Calculated properties

Within r2SCAN+D3(BJ), In3PAs2 [P3m1] (P3m1 order with 17% unlike pairs) is found to have a computed band gap Eg of 0.4 eV. Experiment gives In3PAs2 (alloy, F-43m) a band gap of 0.7 eV (0 K, transmission edge and photoluminescence).

Within DFT (LDA), CoNiCu [P3m1] (+1.5% biaxial strain in the (10-10) plane) is found to have a net spin moment of 0.7 μB/atom.

Within PBE0, Cr₂CdS₄ thiospinel ((001) biaxial strain, ε = +2.25%) is found to have a net spin moment of 0.9 μB/atom. Measurements on unstrained Cr2CdS4 (Fd-3m) find a saturation moment per atom of 0.8571 μB.

ZnMn₂Ni [No. 123] was studied in revPBE, where its average DOS within approximately ±0.2 eV of the Fermi level equals 0.555 states/eV per atom, its mean Fermi velocity ⟨vF⟩ equals 3.577 10⁵ m/s, its spin polarisation near the Fermi level equals -19.73 % and its largest local spin magnetic moment μ_spin equals 3.453 μ_B.

Cd₈Eu₆Mg₁₅C [No. 225] was studied in PBE+U, where its net spin moment equals 1.4 μB/atom.

TiZnMnO₄ [No. 74] was studied in SevenNet-0 (machine-learned potential), where its Voigt–Reuss–Hill shear modulus equals 49.74 GPa and its VRH Young's modulus equals 133.7 GPa.

Within DFT (PBEsol), WZr₂Hf₂C₅ [No. 166] ((0001) biaxial strain, ε = -0.5%) is found to have an average DOS within approximately ±0.2 eV of the Fermi level of 0.224 states/eV per atom, a strain energy per atom of 0.993 meV per atom and a mean biaxial stress (tension positive) of -2.738 GPa.

CuNa₂ClBr₂ [No. 156] was studied in WC, where its computed band gap Eg equals 1.3 eV.

Within r2SCAN+rVV10, PbCdSe2 [P3m1] is found to have an orientationally averaged effective hole mass (harmonic average) of 0.640 m₀.

Within PET-OMAD-S (machine-learned potential), Al₆WTi [No. 123] ((001) biaxial strain, ε = -1.6%) (remark: without LO-TO splitting) is found to have an ω_max(Γ) of 387 1/cm.

Within MACE-MPA-0 (machine-learned potential), In₂CuGeO₆ [No. 187] is found to have a compression modulus of 147 GPa.

Fe₃Ca₂Ba₂HgO₈ [No. 123] was studied in PET-OMat-S (machine-learned potential), where its C44 equals 13.60 GPa, its νH equals 0.292, its vL (polycrystal) equals 4.481 km s⁻¹, its aggregate shear-wave velocity VS equals 2.428 km s⁻¹ and its θD from elastic constants equals 318.8 K.

MoSnO₄F₂ [No. 47] (at a pressure of 6 GPa) was studied in DFT (PBE), where its cell volume per atom equals 15 Å^3/atom.

Sn₃ZrS₈ [No. 166] (under uniaxial strain of -3% in the [0001] direction) was studied in RPBE, where its computed min. direct gap equals 0.577 eV.

ZrSnSr₂O₆ [No. 87] (in the unit cell of Sr₂SnTiO₆) was studied in LDA (VWN), where its computed min. direct gap equals 4.669 eV.

PbV₆O₁₅ [No. 8] was studied in PBE+U, where its cell volume per atom equals 13 Å^3/atom.

Within DFT (r2SCAN), Ta₂LaCs₂O₈ [No. 123] (remark: doubtful: it includes the strain energy of another functional's geometry) is found to have an E_form of -2.8 eV atom⁻¹.

WV [No. 65] ((001) biaxial strain, ε = +2%) was studied in MACE-MPA-0 (machine-learned potential), where its cell volume per atom equals 15 Å^3/atom.

Ti4Si3Ge [Fmmm] (-2.4% uniaxial strain along [001]) was studied in LAK, where its average DOS within approximately ±0.2 eV of the Fermi level equals 0.524 states/eV per atom.

Within PET-OMAD-S (machine-learned potential), GaInAsSb [No. 25] is found to have a compression modulus of 50 GPa.

BaSrTi2O6 [Imm2] (-1.5% biaxial strain in the (001) plane) was studied in DFT (PBEsol), where its a-axis lattice constant equals 5.496 Å, its cell parameter along the b axis equals 7.726 Å, its unit-cell edge length c equals 5.648 Å, its density equals 5.770 g/cm3, its mean distance to the closest neighbouring atom equals 2.053 Å and its d_min(Ba–first shell) equals 2.726 Å.

Within GW (G0W0 from PBE), TiZrPb₂O₆ [No. 99] is found to have a computed band gap Eg of 2.9 eV.

MoW₂HfO₈ [No. 10] was studied in DFT (PBE), where its average DOS within approximately ±0.4 eV of the Fermi level equals 0.386 states/eV per atom.

delta′-NbN was studied in AM05, where its E_form equals -1.3 eV atom⁻¹. In the lab, NbN (phase not stated) shows a formation enthalpy of -59 kcal/mol (298 K).

Within rVV10, Mo₃WO₁₂ [No. 6] ((001) biaxial strain, ε = +1.2%) is found to have a maximum first-shell bond length around molybdenum of 2.213 Å and a perpendicular strain ε⊥ along the (001) normal of -1.746 %.

Within DFT (PBEsol), KNaMgF4 [I4mm] (-2.4% biaxial strain in the (001) plane) is found to have an a-axis lattice constant of 3.828 Å, a unit-cell edge length c of 12.70 Å, a density of 2.897 g/cm3, a mean distance to the closest neighbouring atom of 2.097 Å, a d_min(K–first shell) of 2.450 Å and a perpendicular strain ε⊥ along the (001) normal of 1.539 %.

YLaMgO₄ [No. 107] (at a pressure of 2 GPa) was studied in DFT (r2SCAN), where its cell volume per atom equals 13 Å^3/atom.

Within PBE+D3(BJ), ZnSe [No. 129] is found to have a computed min. direct gap of 1.536 eV. Experimentally, ZnSe (cubic, F-43m) has a band gap of 2.67 eV (300 K).

Ca₂AsH [No. 187] (at a pressure of 6 GPa) was studied in optB88-vdW, where its effective mass of electrons equals 1.37 m₀.

In₃Sc₄N₇ [No. 160] was studied in PET-OMAD-S (machine-learned potential), where its softest optical mode frequency at q = 0 (negative if unstable) equals 65.74 1/cm.

Within DFT (PBEsol), a sheet of In2SeS (-1.5% biaxial strain in its plane) (remark: doubtful) is found to have an ionization potential (IP) of 6.3 eV.

α-PbCsBr₃ (under uniaxial strain of +1% in the [110] direction) was studied in DFT (PBEsol), where its computed min. direct gap equals 1.423 eV.